Calculated properties

YTi2Si2 (P-3m1, trigonal) by DFT-PBEsol → theoretical density 3.953 g cm⁻³, average nearest-neighbor distance 2.606 Å, lattice parameter a 4.066 Å, c-axis length 7.065 Å, average Ti-site bond length (4 nearest neighbors) 2.562 Å
In2CuO4 (I4/mmm, tetragonal) by DFT-PBEsol → theoretical density 7.389 g cm⁻³, average nearest-neighbor distance 2.060 Å, lattice parameter a 3.793 Å, c-axis length 11.16 Å, average In-site bond length (8 nearest neighbors) 2.368 Å; vs experiment: a = 3.957, c = 12.08 Å (diffraction)